{"formula": "Si3Ge5", "sg": "Cm", "xc": "GGA-PBEsol", "cell volume per atom [Å^3/atom]": 23}
{"formula": "Y₂Mg₈CaBa", "sg": "P3m1", "xc": "GGA-PBEsol", "cell volume per atom [Å^3/atom]": 27}
{"formula": "PtSnS₂Se₂", "sg": "C2/m", "xc": "PBE+D3(BJ)", "cell volume per atom [Å^3/atom]": 21}
{"formula": "InB₂N₃", "sg": "P6₃/mcm", "xc": "rev-vdW-DF2", "cell volume per atom [Å^3/atom]": 12}
{"formula": "GaInPAs", "sg": "Cm", "xc": "GGA-PBEsol", "cell volume per atom [Å^3/atom]": 24}
{"formula": "SnGeSi4O12", "sg": "C2", "xc": "rigid-ion Morse (force field)", "cell volume per atom [Å^3/atom]": 14}
{"formula": "AlGaSbAs", "sg": "I2₁2₁2₁", "xc": "DFT-LDA", "cell volume per atom [Å^3/atom]": 25}
{"formula": "AlGaZnO₄", "sg": "Imma", "xc": "GGA-PBEsol", "cell volume per atom [Å^3/atom]": 10}
{"formula": "LaAsTe", "sg": "Pnma", "xc": "GGA-PBEsol", "cell volume per atom [Å^3/atom]": 27, "measured": "volume 28.05 Å³/atom (153 K, diffraction)"}
{"formula": "TaHfSi", "sg": "Fmmm", "xc": "GGA-PBE", "cell volume per atom [Å^3/atom]": 17}
{"formula": "ordered CdS₀.₅Se₀.₅", "sg": "P4/mmm", "xc": "PET-MAD-S 1.6 (machine-learned potential)", "cell volume per atom [Å^3/atom]": 22}
{"formula": "InBiSb2Se2Te4", "sg": "Pm", "xc": "GGA-PBE", "cell volume per atom [Å^3/atom]": 33}